{"formula": "InGaAlAs₃", "sg": "Imm2", "xc": "PBEsol", "ΔHf [eV/atom]": -0.30}
{"formula": "dihafnium nitride", "sg": "I4₁/amd", "xc": "PBEsol", "room-temperature resistivity [μΩ-cm]": 39.6}
{"formula": "LaYV2O8", "sg": "I-4m2", "xc": "r2SCAN", "density ρ [g/cc]": 4.441, "mean nearest-neighbour distance [Å]": 1.827, "a [Å]": 7.301, "length of lattice vector c [Å]": 6.422, "average distance between La and its 8 nearest neighbours [Å]": 2.476, "average distance between Y and its 8 nearest neighbours [Å]": 2.406}
{"formula": "Na2SiSeO6", "sg": "R3", "xc": "r2SCAN+D4", "lowest q = 0 optical phonon frequency ν_opt (minus sign if imaginary) [cm-1]": 209.5, "one-third of the trace of the high-frequency dielectric tensor": 3.049, "direction-averaged n(0)": 1.746, "ne − no": -0.202}
{"formula": "Zr₃Pt₆Fe₂Co", "sg": "C2/m", "xc": "PBEsol", "compression modulus [GPa]": 224}
{"formula": "Ta₆Cu₃Ag", "sg": "Amm2", "xc": "PET-OMAD-S (machine-learned potential)", "compression modulus [GPa]": 176}
{"formula": "TaRhNi", "sg": "P6₃/mmc", "xc": "PBEsol", "polycrystalline shear modulus in the Voigt-Reuss-Hill approximation [GPa]": 89.79, "Young's modulus E in the Hill approximation [GPa]": 242.0, "elastic stiffness constant C11 [GPa]": 417.2, "elastic stiffness constant C12 [GPa]": 257.7, "elastic stiffness constant C13 [GPa]": 131.1, "elastic stiffness constant C33 [GPa]": 503.6}
{"formula": "lanthanum indium oxide", "sg": "P6₃/mmc", "case": "-3% uniaxial strain along [11-20], other dimensions held", "xc": "DD-PBE0", "calculated Eg^dir [eV]": 4.736}
{"formula": "Si4GeC3", "sg": "P-43m", "case": "+1.6% biaxial strain in the (001) plane", "xc": "HSE03", "calculated band gap Eg [eV]": 0.00}
{"formula": "V2CGa", "sg": "P63/mmc", "xc": "SCAN", "calculated band gap Eg [eV]": 0.00}
{"formula": "tellurium disulfide", "sg": "R3̄m", "xc": "vdW-DF3-opt2", "lowest q = 0 optical phonon frequency ν_opt (minus sign if imaginary) [cm-1]": 110.4}
{"formula": "NaSrInF₆", "sg": "P312", "case": "on the lattice of NaSrGaF6", "xc": "PET-MAD-S 1.6 (machine-learned potential)", "remark": "without LO-TO splitting", "highest Γ-point phonon frequency [cm-1]": 538}
{"formula": "Ti₂TaMo₃", "sg": "P2/m", "xc": "SevenNet-0 (machine-learned potential)", "polycrystalline shear modulus in the Voigt-Reuss-Hill approximation [GPa]": 33.73, "Young's modulus E in the Hill approximation [GPa]": 95.54, "Poisson's ratio (Voigt–Reuss–Hill average)": 0.416, "isotropic aggregate VP [km s⁻¹]": 4.965, "isotropic aggregate VS [km s⁻¹]": 1.881, "Debye temperature ΘD from the average sound velocity [K]": 250.1}
{"formula": "Fe2Si", "sg": "P-3m1", "case": "+2.25% shear strain between [0001] and [11-20]", "xc": "PBEsol", "remark": "without LO-TO splitting", "highest Γ-point phonon frequency [cm-1]": 379}
{"formula": "Mg₂Cd₄S₅Se", "sg": "Pmm2", "xc": "Hartree-Fock", "calculated Eg^dir [eV]": 7.726}
{"formula": "SrZnAsI", "sg": "R3̄m", "xc": "optB88-vdW", "remark": "without LO-TO splitting", "highest Γ-point phonon frequency [cm-1]": 199}
{"formula": "Ba3FeBi2O9", "sg": "P-3m1", "xc": "PET-OMat-S (machine-learned potential)", "cell volume per atom [Å³/atom]": 15.5}
{"formula": "Cd4HgTe5", "sg": "R3m", "observed": "Cd4HgTe5 (alloy, F-43m): band gap 1.05 eV (300 K, optical transmission)", "xc": "r2SCAN+D3(BJ)-ATM", "calculated band gap Eg [eV]": 0.60}
{"formula": "HfMn3P2", "sg": "I4mm", "xc": "MACE-MPA-0 (machine-learned potential)", "compression modulus [GPa]": 146}
{"formula": "YTeF", "sg": "P6₃mc", "xc": "PBEsol+D3(BJ)", "Debye temperature ΘD from the average sound velocity [K]": 232.4}
{"formula": "Eu2O2Se", "sg": "P-3m1", "case": "-1% uniaxial strain along [11-20]", "xc": "PBEsol", "mean density of states in a window of roughly ±0.2 eV centred on EF [states/eV per atom]": 1.931, "spin polarization ratio near the Fermi energy [%]": 98.41, "maximum local spin moment [μ_B]": 6.132, "energy relative to the unstrained structure [meV/atom]": 0.562, "applied uniaxial stress (σ > 0 for tension) [GPa]": -1.037}
{"formula": "SnGeSe₄", "sg": "C2", "case": "-2% uniaxial strain along [100]", "xc": "PBEsol", "remark": "without LO-TO splitting", "highest Γ-point phonon frequency [cm-1]": 277}
{"formula": "Ruddlesden-Popper Ba2SnO4", "sg": "I4/mmm", "case": "+2% uniaxial strain along [110]", "observed": "unstrained Ba2SnO4 (I4/mmm): volume 16.17 Å³/atom (diffraction)", "xc": "PBEsol", "cell volume per atom [Å³/atom]": 16.4}
{"formula": "calcium metaphosphate", "sg": "C2/m", "xc": "r2SCAN", "remark": "doubtful", "hole effective mass mh* harmonically averaged over directions [mₑ]": 2.296}
{"formula": "ZnAt₂", "sg": "P3̄m1", "xc": "LDA", "cell volume per atom [Å³/atom]": 32.4}
{"formula": "Sr₂BiI", "sg": "R3̄m", "case": "on the lattice of Ca2BiI", "xc": "SCAN0", "calculated Eg^dir [eV]": 2.348}
{"formula": "NaAlP₂S₆", "sg": "C2", "xc": "LDA", "cell volume per atom [Å³/atom]": 19.7}
{"formula": "RbAsTe₂", "sg": "R3m", "xc": "PBEsol", "compression modulus [GPa]": 32}
{"formula": "LaZnGa₂", "sg": "R3̄m", "xc": "r2SCAN", "mean density of states in a window of roughly ±0.2 eV centred on EF [states/eV per atom]": 0.336, "mean Fermi speed [10⁵ m/s]": 6.281}
{"formula": "wurtzite beryllium telluride", "xc": "r2SCAN", "cell volume per atom [Å³/atom]": 22.7}
{"formula": "BaCaMg2In2", "sg": "P-3m1", "xc": "PET-OMat-S (machine-learned potential)", "elastic stiffness constant C44 [GPa]": 12.74, "Poisson's ratio (Voigt–Reuss–Hill average)": 0.245, "isotropic aggregate VP [km s⁻¹]": 3.551, "isotropic aggregate VS [km s⁻¹]": 2.063, "Debye temperature ΘD from the average sound velocity [K]": 215.0}
{"formula": "Hf₂NbRh₆Zn₃", "sg": "Immm", "case": "-2.25% uniaxial strain along [010], other dimensions held", "xc": "LDA", "mean density of states in a window of roughly ±0.4 eV centred on EF [states/eV per atom]": 0.449}